Calculated properties

formula & space group & method & average volume per atom [Å³ per atom] & experiment \\
\hline
ScNbFe3Al & R3m & r2SCAN meta-GGA & 14 & - \\
BaTcO3 & Pm-3m & r2SCAN meta-GGA & 13 & - \\
GaSc$_3$N$_4$ & #160 & r2SCAN meta-GGA & 12 & - \\
SiF$_4$ & #60 & r2SCAN meta-GGA & 14 & SiF4 (I-43m): volume 15.83 Å³/atom (diffraction) \\
TaAgS$_3$ & #63 & r2SCAN meta-GGA & 19 & volume 18.39 Å³/atom (diffraction) \\
Ga$_9$W & #8 & r2SCAN meta-GGA & 19 & - \\
IrScBiO$_6$ & #14 & r²SCAN+rVV10 & 13 & - \\
ScPdZnF$_7$ & #2 & r2SCAN meta-GGA & 13 & - \\
face-centered cubic Zr & - & r2SCAN meta-GGA & 23 & Zr (Im-3m): volume 23.72 Å³/atom (diffraction) \\
Rb$_3$K$_{11}$Se$_3$P$_4$O$_{16}$ & #1 & r2SCAN meta-GGA & 19 & - \\
Nb$_3$Hf$_2$S$_2$ & #139 & r2SCAN meta-GGA & 18 & - \\
Au$_2$Co$_2$O$_5$ & #12 & r²SCAN+U & 13 & - \\
NbAl$_2$O$_5$ & #2 & r²SCAN+rVV10 & 11 & - \\
W$_2$InYN$_6$ & #47 & r2SCAN meta-GGA & 15 & - \\
Li$_5$AsO & #15 & r²SCAN+rVV10 & 12 & - \\
NiYCaF$_7$ & #4 & r²SCAN+U & 13 & - \\